{"compound": "CoSi", "space_group": "C2/m, #12", "method": "vdW-DF3-opt2", "theoretical band gap Eg [eV]": 0.00}
{"compound": "Zn2Ga3AlO8", "space_group": "R-3m", "system": "-3% biaxial strain in the (0001) plane", "method": "DD-RSH-CAM", "theoretical band gap Eg [eV]": 6.74}
{"compound": "GaBAl4N6", "space_group": "Cm, #8", "method": "DFT-HSE06", "theoretical band gap Eg [eV]": 4.29}
{"compound": "Cu4FeS4", "space_group": "I-42m, #121", "system": "external pressure of 1.5 GPa", "method": "DFT-r2SCAN", "theoretical band gap Eg [eV]": 0.00}
{"compound": "AlInSrTeSe3", "space_group": "Aem2, #39", "method": "DFT-HSE06", "theoretical band gap Eg [eV]": 2.13}
{"compound": "Ca6GeO8", "space_group": "Fm-3m, #225", "method": "DD-r2SCANH", "theoretical band gap Eg [eV]": 5.51}
{"compound": "AlGaSe3", "space_group": "Cc, #9", "method": "GW (G₀W₀@r2SCAN)", "theoretical band gap Eg [eV]": 2.80}
{"compound": "IrCdRbBr4Cl2", "space_group": "C2, #5", "method": "BEEF-vdW", "theoretical band gap Eg [eV]": 1.78}
{"compound": "MoTe3S8", "space_group": "R-3m", "method": "DFT-HSE06", "theoretical band gap Eg [eV]": 0.00}
{"compound": "RuMo2Ti", "space_group": "F-43m, #216", "system": "external pressure of 9 GPa", "method": "DFT-HSE06", "theoretical band gap Eg [eV]": 0.00}
{"compound": "PbSiCSn", "space_group": "P3m1, #156", "method": "HISS", "theoretical band gap Eg [eV]": 0.00}
{"compound": "HgCd2SSe2", "space_group": "Cm", "method": "DFT-HSE06", "theoretical band gap Eg [eV]": 0.79}
{"compound": "Au3AsTe4", "space_group": "I-42m, #121", "system": "biaxial ε∥ = +1.5%, (001) plane", "method": "DFT-HSE06", "theoretical band gap Eg [eV]": 0.00}
{"compound": "Bi2Ba2O2Te3", "space_group": "C2/m, #12", "method": "HSE12s", "theoretical band gap Eg [eV]": 1.63}
{"compound": "TiHfSe4", "space_group": "Pmn2_1, #31", "method": "DFT-HSE06", "theoretical band gap Eg [eV]": 0.74}
{"compound": "Pt2Pd2Ge", "space_group": "Pm, #6", "method": "DFT-HSE06", "theoretical band gap Eg [eV]": 0.00}
{"compound": "MgSiO3", "space_group": "C2/m, #12", "system": "biaxial ε∥ = +2.4%, (001) plane", "method": "DD-RSH-CAM", "theoretical band gap Eg [eV]": 8.55, "observed": "unstrained MgSiO3 (enstatite, Pbca): band gap = 8.8 eV (300 K, normal-incidence specular reflectance)"}
{"compound": "RhHfLiSi", "space_group": "F-43m, #216", "method": "DFT-HSE06", "theoretical band gap Eg [eV]": 2.25}
{"compound": "Sn2CdMgO6", "space_group": "Pm, #6", "method": "GW (G₀W₀@HSE06)", "theoretical band gap Eg [eV]": 3.57}
{"compound": "Ba2TiSnO6", "space_group": "Fm-3m", "method": "mBEEF", "theoretical band gap Eg [eV]": 3.25}
{"compound": "Ga2SeS", "space_group": "R3m, #160", "system": "-1% [1-100] uniaxial strain", "method": "DD-RSH-CAM+SOC", "theoretical band gap Eg [eV]": 2.24}
{"compound": "Ti2RuAgAl2", "space_group": "P-6m2", "method": "DFT-r2SCAN", "theoretical band gap Eg [eV]": 0.00}
{"compound": "CaRbCsClI3", "space_group": "Imm2, #44", "method": "DD-r2SCANH", "theoretical band gap Eg [eV]": 6.55}
{"compound": "PbPtS2Se", "space_group": "C2/m, #12", "system": "in the unit cell of PtGeS2Se", "method": "DFT-HSE06", "remark": "doubtful: a control may not isolate what it is meant to, or may not be quite as described", "theoretical band gap Eg [eV]": 0.39}
{"compound": "Ba3Ta2O8", "space_group": "R-3m", "method": "DFT-HSE06", "theoretical band gap Eg [eV]": 6.09}
{"compound": "Ca4Cu3AuGa2", "space_group": "Cm", "method": "HSE12s", "theoretical band gap Eg [eV]": 0.00}
{"compound": "Li3VO4", "space_group": "C2/m", "method": "HISS", "theoretical band gap Eg [eV]": 3.07, "observed": "Li3VO4 (Pmn21): optical gap = 3.87 eV (single crystal, UV-visible transmission edge)"}
{"compound": "Ba2CdO3", "space_group": "Immm", "method": "Hartree-Fock+SOC", "theoretical band gap Eg [eV]": 8.63}
{"compound": "LaAuMgSb2", "space_group": "P3m1", "method": "LDA (VWN)", "remark": "doubtful: the gap is so narrow that the bands may be crossed or inverted", "theoretical band gap Eg [eV]": 0.02}
{"compound": "Ru2YP2", "space_group": "I4/mmm, #139", "method": "PBEsol+SOC", "theoretical band gap Eg [eV]": 0.00}
{"compound": "Sn2SrSe3", "space_group": "P-3m1, #164", "method": "WC", "theoretical band gap Eg [eV]": 0.28}
{"compound": "Ti4Ni4In2BiSb", "space_group": "I-4", "system": "-1.5% biaxial strain in the (001) plane, other dimensions held", "method": "GW (G₀W₀@r2SCAN)", "theoretical band gap Eg [eV]": 0.75}